Computed values

Q: What does HSE06@PBE give for BiSbSeTe$_{2}$ [P1]?
A: The calculated widest gap near the Fermi level is 0.245 eV and the calculated gap between filled and empty levels is 0.245 eV.

Q: What does r2SCAN meta-GGA give for Zn substituting for Cr in Cr2O3 [R-3c] (1 in 16)?
A: The calculated widest gap near the Fermi level is 2.243 eV and the calculated gap between filled and empty levels is 0.000 eV.
In the lab, undoped Cr2O3 (R-3c) shows a band gap of 3.4 eV.

Task: estimate the PBE+D2 result for a Cl-on-O substitution ($\mathrm{Cl_{O}}$) (6-fold site) in tetragonal KNbO$_{3}$ (1 out of 24).
Answer: calculated widest gap near the Fermi level 1.697 eV and calculated gap between filled and empty levels 0.000 eV

Task: estimate the vdW-DF-cx result for a neutral Mg-on-Zn antisite in MgZnO2 [R-3m] (28-atom cell).
Answer: calculated widest gap near the Fermi level 3.143 eV and calculated gap between filled and empty levels 3.143 eV
When Mg0.5Zn0.5O (alloy) is measured, the band gap is 4.5 eV (film).

Q: What does HSE06 hybrid DFT give for a P-on-O substitution ($\mathrm{P_{O}}$) in geikielite (MgTiO$_{3}$) [R$\bar{3}$] (x_P = 8.33%)?
A: The calculated widest gap near the Fermi level is 1.817 eV, the calculated gap between filled and empty levels is 1.817 eV, the net spin moment of the cell is 1 μB and the largest spin moment on one atom is 0.379 μB.
As measured, undoped MgTiO3 (R-3) has a band gap of 3.7 eV (298 K).

Q: What does HSE06 hybrid DFT give for Ba substituting for K in K2CaC2O6 [R-3m] (1 in 8)?
A: The calculated widest gap near the Fermi level is 5.592 eV, the calculated gap between filled and empty levels is 0.000 eV, the net spin moment of the cell is 1 μB and the largest spin moment on one atom is 0.012 μB.

Q: What does GGA-PBE give for a neutral Fe-on-Bi antisite defect ($\mathrm{Fe_{Bi}}$) in rhombohedral BiFeO$_{3}$ (calculated in a cell of 30 atoms)?
A: The calculated widest gap near the Fermi level is 0.690 eV and the calculated gap between filled and empty levels is 0.690 eV.

Q: What does GGA-PBE give for a neutral Se vacancy ($\mathrm{V_{Se}}$) (site 1 of 4) in ordered W$_{0.75}$Mo$_{0.25}$Se$_{2}$ [Pmm2] (calculated in a cell of 24 atoms)?
A: The calculated widest gap near the Fermi level is 0.544 eV and the calculated gap between filled and empty levels is 0.544 eV.

Q: What does r2SCAN+D3(BJ) give for a neutral Cd-on-Zn antisite in Zn3CdCl8 [R-3m] (24-atom cell)?
A: The calculated widest gap near the Fermi level is 4.593 eV and the calculated gap between filled and empty levels is 4.593 eV.

Q: What does HSE06@PBE give for a neutral As-on-Ga antisite (next to 4 Sb) in Ga2AlAsSb2 [Imm2] (30-atom cell)?
A: The calculated widest gap near the Fermi level is 0.493 eV and the calculated gap between filled and empty levels is 0.493 eV.

Task: estimate the HSE06@PBE result for an Ag-on-Na substitution ($\mathrm{Ag_{Na}}$) in ordered Rb$_{0.5}$Na$_{0.5}$HO [Pm] (1 out of 6).
Answer: calculated widest gap near the Fermi level 4.300 eV and calculated gap between filled and empty levels 4.300 eV

Q: What does MS2 give for a neutral Na vacancy ($\mathrm{V_{Na}}$) in NaTaN$_{2}$ [R$\bar{3}$m] (calculated in a cell of 28 atoms)?
A: The calculated widest gap near the Fermi level is 1.643 eV and the calculated gap between filled and empty levels is 0.000 eV.

Task: estimate the RPBE result for MnAl$_{2}$O$_{4}$ spinel [Fd$\bar{3}$m].
Answer: calculated widest gap near the Fermi level 2.619 eV and calculated gap between filled and empty levels 2.619 eV

Q: What does HSE06 hybrid DFT give for defect chalcopyrite ZnIn$_{2}$Se$_{4}$ (-1% biaxial strain in the (001) plane)?
A: The calculated widest gap near the Fermi level is 1.976 eV and the calculated gap between filled and empty levels is 1.976 eV.
Experimentally, unstrained ZnIn2Se4 (I-4) has a band gap of 1.82 eV.

Task: estimate the HSE06@PBE result for LiF [Fm-3m].
Answer: calculated widest gap near the Fermi level 11.46 eV and calculated gap between filled and empty levels 11.46 eV
When it is measured, the band gap is 13.6 eV (direct, at zone centre).

Q: What does GGA-PBEsol give for B substituting for C in zinc-blende SnC [F-43m] (1 in 16)?
A: The calculated widest gap near the Fermi level is 0.721 eV and the calculated gap between filled and empty levels is 0.000 eV.

Q: What does r2SCAN meta-GGA give for a Ga-on-Ge substitution ($\mathrm{Ga_{Ge}}$) (site 1 of 2) in ordered Ge$_{0.2}$Si$_{0.8}$ [Cm] (x_Ga = 25%)?
A: The calculated widest gap near the Fermi level is 0.422 eV and the calculated gap between filled and empty levels is 0.000 eV.
In experiments on Ge0.2Si0.8 (alloy, amorphous), the optical gap is 1.62 eV (film, hydrogenated (a-Si1-xGex:H), glow discharge).

Q: What does GGA-PBE give for Ga3AlN4 [Cmmm]?
A: The calculated widest gap near the Fermi level is 0.727 eV and the calculated gap between filled and empty levels is 0.727 eV.
Measurements on Ga3AlN4 (alloy, P63mc) find a band gap of 3.95 eV (film, 106 nm, 300 K, spectroscopic ellipsometry).

Task: estimate the DFT-LDA result for a neutral O vacancy (site 6 of 8) in LiGaMo2O8 [P-1] (24-atom cell).
Answer: calculated widest gap near the Fermi level 1.450 eV and calculated gap between filled and empty levels 1.314 eV

Task: estimate the PBE+D3 result for a Sb-on-Cd substitution ($\mathrm{Sb_{Cd}}$) in ordered Mg$_{0.5}$Cd$_{0.5}$Cl$_{2}$ [C2/m] (1 out of 6).
Answer: calculated widest gap near the Fermi level 2.464 eV and calculated gap between filled and empty levels 0.823 eV

Q: What does GGA-PBE give for a Nb-on-Ti substitution ($\mathrm{Nb_{Ti}}$) in ordered Zr$_{0.5}$Ti$_{0.5}$O$_{2}$ [Pmma] (x_Nb = 12.5%)?
A: The calculated widest gap near the Fermi level is 2.162 eV and the calculated gap between filled and empty levels is 0.000 eV.
Experimentally, undoped Zr0.5Ti0.5O2 (alloy, Pbcn) has a band gap of 3.65 eV (diffuse reflectance at room temperature).

Task: estimate the GGA-PBEsol result for zincblende AlP [F$\bar{4}$3m].
Answer: calculated widest gap near the Fermi level 1.493 eV and calculated gap between filled and empty levels 1.493 eV
In experiments on it, the band gap is 2.45 eV (300 K).

Q: What does PBEsol+D3 give for InPS4 [I-4]?
A: The calculated widest gap near the Fermi level is 2.313 eV and the calculated gap between filled and empty levels is 2.313 eV.
Measurements on it find a band gap of 3.44 eV.

Q: What does HSE06 hybrid DFT give for Mg2Pb3SnS6 [P3m1]?
A: The calculated widest gap near the Fermi level is 0.482 eV and the calculated gap between filled and empty levels is 0.482 eV.

Q: What does GGA-PBEsol give for Ge$_{2}$Si [P3m1]?
A: The calculated widest gap near the Fermi level is 0.426 eV and the calculated gap between filled and empty levels is 0.426 eV.

Task: estimate the HSE06 hybrid DFT result for Zn$_{2}$HfSnO$_{6}$ [R3].
Answer: calculated widest gap near the Fermi level 4.252 eV and calculated gap between filled and empty levels 4.252 eV

Q: What does HSE06@PBE give for a neutral Li-on-Na antisite defect ($\mathrm{Li_{Na}}$) in ordered Na$_{0.5}$Li$_{0.5}$Ba$_{0.75}$Sr$_{0.25}$H$_{3}$ [P$\bar{4}$m2] (calculated in a cell of 40 atoms)?
A: The calculated widest gap near the Fermi level is 2.794 eV and the calculated gap between filled and empty levels is 2.794 eV.

Task: estimate the GGA-PBEsol result for ordered Ge$_{0.5}$Si$_{0.5}$O$_{2}$ [Cmmm].
Answer: calculated widest gap near the Fermi level 3.222 eV and calculated gap between filled and empty levels 3.222 eV

Q: What does r2SCAN meta-GGA give for Sn substituting for In (site 3 of 3) in In3AlPAs3 [P3m1] (1 in 12)?
A: The calculated widest gap near the Fermi level is 0.393 eV and the calculated gap between filled and empty levels is 0.000 eV.

Task: estimate the GGA-PBE result for HfZr3O8 [P-4m2].
Answer: calculated widest gap near the Fermi level 4.110 eV and calculated gap between filled and empty levels 4.110 eV

Task: estimate the r2SCAN+rVV10 result for YScGaN$_{3}$ [P3m1].
Answer: calculated widest gap near the Fermi level 1.150 eV and calculated gap between filled and empty levels 1.150 eV

Q: What does r2SCAN+D3(BJ) give for an Y-on-Ba substitution ($\mathrm{Y_{Ba}}$) in KBa$_{4}$Sb$_{3}$O [Fmmm] (1 out of 16)?
A: The calculated widest gap near the Fermi level is 0.734 eV and the calculated gap between filled and empty levels is 0.000 eV.